Calculated properties

NaLaHfO4 (P4/nmm)
functional: TASK
computed smallest valence-to-conduction band gap at the same k-point: 4.760 eV

Ge₃HfO₈ (No. 65)
functional: GGA-PBEsol
lowest Γ-point phonon frequency excluding acoustic modes (imaginary reported as negative): 74.12 cm-1
average κ_L at 300 K: 13.07 W/(m K)
mean κ_lat of the monoisotopic crystal at T = 300 K: 13.27 W/(m K)

Mg3Sc4Al (P4/mmm)
functional: r2SCAN meta-GGA
300 K lattice-scattering resistivity in the basal plane: 36.11 μΩ-cm
phonon resistivity ρ_ph parallel to c at T = 300 K: 52.53 μΩ-cm
λ_e-ph: 0.329
300 K electron mean free path: 4.650 nm

CaCdZn₅Se₇ (No. 160)
functional: r2SCAN meta-GGA
direction-averaged hole mass m_h (harmonic mean): 0.498 m_e

Al₄PAsSb₂ (No. 115)
functional: GGA-PBEsol
computed E_g: 0.59 eV

In₂CO (No. 115)
functional: GGA-PBEsol
formation energy per atom: -0.17 eV/atom

IrPdCuGa (F-43m)
functional: HSE06 hybrid DFT
lowest Γ-point phonon frequency excluding acoustic modes (imaginary reported as negative): 151.6 cm-1

In₂GaAl₃As₆ (No. 156)
functional: DFT-LDA
remark: doubtful: it includes the strain energy of another functional's geometry
formation energy per atom: -0.32 eV/atom

In₂TeSe (No. 187)
functional: rVV10
Voigt–Reuss–Hill shear modulus: 13.19 GPa
VRH Young's modulus: 33.90 GPa
C11: 53.59 GPa
C12: 20.00 GPa
C13: 14.44 GPa
C33: 36.78 GPa

SnSe2 (R-3m)
functional: HSE06+D3(BJ)
computed smallest valence-to-conduction band gap at the same k-point: 1.237 eV
experiment: SnSe2 (CdI2 type (C6), P-3m1): smallest direct gap = 1.62 eV (direct transition, optical absorption)

TiSi₂C₃ (No. 186)
functional: GGA-PBEsol
bulk modulus B_0: 199 GPa

rhombohedral NaNbO₃ (No. 161)
functional: r2SCAN meta-GGA
average κ_L at 300 K: 3.811 W/(m K)
κ_L (⊥ c, 300 K): 3.725 W/(m K)
c-axis κ_lat at 300 K: 3.983 W/(m K)
mean κ_lat of the monoisotopic crystal at T = 300 K: 3.812 W/(m K)

ZrSi (No. 216)
functional: PET-OMAD-S (machine-learned potential)
mean atomic volume: 27.0 A^3/atom
experiment: ZrSi (Cmcm): volume = 17.49 Å³/atom (diffraction)

Nb₄VRu (No. 123)
functional: SevenNet-0 (machine-learned potential)
bulk modulus B_0: 190 GPa

Mo₂Si₂C (No. 194)
functional: HSE06 hybrid DFT
remark: doubtful: it includes the strain energy of another functional's geometry
formation energy per atom: -0.05 eV/atom

fluorite-type NiSi₂, (110) in-plane biaxial strain of +2.25%
functional: HSE06 hybrid DFT
lowest Γ-point phonon frequency excluding acoustic modes (imaginary reported as negative): 275.9 cm-1

CsClF2 (Pnnm)
functional: r2SCAN+D3(BJ)-ATM
remark: doubtful
electron effective mass: 3.41 m_e

ScI₃ (No. 148), (0001) in-plane biaxial strain of -1.5%
functional: DD-RSH-CAM
computed smallest valence-to-conduction band gap at the same k-point: 4.016 eV

IrPt (Pmma)
functional: r2SCAN meta-GGA
lowest Γ-point phonon frequency excluding acoustic modes (imaginary reported as negative): 56.95 cm-1

K₄Pd₂SO₅ (No. 8)
functional: SevenNet-l3i5 (machine-learned potential)
mean atomic volume: 16.7 A^3/atom

SiC (No. 44), (100) in-plane biaxial strain of -0.8%
functional: GW (G₀W₀@r2SCAN)
computed smallest valence-to-conduction band gap at the same k-point: 2.518 eV
experiment: unstrained SiC (3C, F-43m): smallest direct gap = 6.0 eV (298 K)

InZn₂ (No. 12)
functional: vdW-DF-cx
DOS within ~0.2 eV of E_F: 0.288 states/eV per atom

theta-MnN, (001) in-plane biaxial strain of +0.8%
functional: r2SCAN meta-GGA
mean atomic volume: 9.3 A^3/atom

Sb₄AlNAs₄ (No. 82), [110] axis strained uniaxially by -1%
functional: r2SCAN meta-GGA
lowest Γ-point phonon frequency excluding acoustic modes (imaginary reported as negative): 58.36 cm-1